Sr2YS3 (P-3m1, No. 164)
functional: DFT-r2SCAN
formation energy: -2.4 eV per atom

CdZn3Se3Te (Pmm2, No. 25), +2.4% [010] uniaxial strain
functional: DFT (LDA)
energy relative to the unstrained cell: 3.010 meV/atom
uniaxial stress, positive in tension: 1.624 GPa

V2MoFe (Fm-3m, No. 225)
functional: DFT-PBEsol
lowest optical phonon at the zone centre (negative if imaginary): 228.2 cm⁻¹

MnPb2 (I4/mcm)
functional: MS1
density of states within about 0.2 eV of the Fermi level: 0.543 states/eV per atom
largest spin moment on one atom: 4.025 μB

ScLiZnAl (F-43m, No. 216)
functional: PET-OMAD-S (machine-learned potential)
formation energy: -0.3 eV per atom

VNb2TaC4 (Pmmm)
functional: PET-MAD-S 1.6 (machine-learned potential)
formation energy: -0.7 eV per atom

ordered In0.6Ga0.4As (R3m, No. 160), ε_biax = +3% in the (0001) plane
functional: DFT-PBEsol
remark: doubtful: the gap is so narrow that the bands may be crossed or inverted
calculated smallest direct gap: 0.158 eV

mercuric selenide (Cmc21, No. 36)
functional: HISS
calculated band gap: 0.2 eV
experiment: HgSe (F-43m): band gap = 0.0 eV (zero-gap material)

Cd2HfSnO6 (R3, No. 146)
functional: optB88-vdW
volume: 13 Å³ per atom

PbSi7C2Ge6 (Imm2, No. 44), +1.6% [001] uniaxial strain
functional: DFT-r2SCAN
lowest optical phonon at the zone centre (negative if imaginary): 36.60 cm⁻¹

MnNb2Rh3 (P4/mmm)
functional: DFT-r2SCAN
remark: not the ground state
volume: 15 Å³ per atom

L12 HfPt3
functional: PET-OMat-S (machine-learned potential)
volume: 16 Å³ per atom
experiment: HfPt3 (P63/mmc): volume = 15.83 Å³/atom (diffraction)

Pb2SnSTe2 (Cm, No. 8)
functional: DFT-r2SCAN
remark: doubtful: the cells may differ in a second way, such as a distortion that only some of them made, so their differences needn't come from the stated change
volume: 32 Å³ per atom

GeSc2Se4 (R3m, No. 160)
functional: rVV10
lowest optical phonon at the zone centre (negative if imaginary): 29.58 cm⁻¹

YGa3Al2 (P-3m1, No. 164)
functional: DFT-HSE06
remark: doubtful: it includes the strain energy of another functional's geometry
formation energy: -0.4 eV per atom

NiAu2In (P4/mmm)
functional: PET-OMat-S (machine-learned potential)
volume: 17 Å³ per atom

ordered Hg0.25Mg0.75O (P-4m2, No. 115)
functional: r2SCAN+rVV10
formation energy: -2.2 eV per atom

LaY2Tl3Se6 (C2/m, No. 12)
functional: DFT-PBEsol
remark: doubtful
mean electron effective mass: 0.85 electron masses

AgLuZn (P-62m, No. 189)
functional: DFT-PBEsol
elastic constant C44: 57.19 GPa
Poisson's ratio (Hill average): 0.313
longitudinal speed of sound in a polycrystal: 3.732 km/s
transverse speed of sound in a polycrystal: 1.947 km/s
elastic Debye temperature: 243.2 K

ZrCuGaSn (P-1, No. 2)
functional: DFT-PBEsol
density of states within about 0.4 eV of the Fermi level: 0.361 states/eV per atom
highest zone-centre vibration of the computed cell: 246.5 cm⁻¹

Al2TaNbSe8 (Immm)
functional: SevenNet-l3i5 (machine-learned potential)
lowest optical phonon at the zone centre (negative if imaginary): -47.23 cm⁻¹

NaSbTe2 (R-3m, No. 166)
functional: GW (G0W0 from r2SCAN)
calculated band gap: 1.3 eV
experiment: NaSbTe2 (alloy, Fm-3m): band gap = 0.47 eV

Mn2InGe (I4mm, No. 107)
functional: DFT-HSE06
remark: doubtful: it relaxed to a cell whose proportions differ from the given one's by over 8%
net magnetic moment: 2.0 μB per atom

SrAl2P2 (P63/mmc, No. 194)
functional: DFT-r2SCAN
lowest optical phonon at the zone centre (negative if imaginary): 57.22 cm⁻¹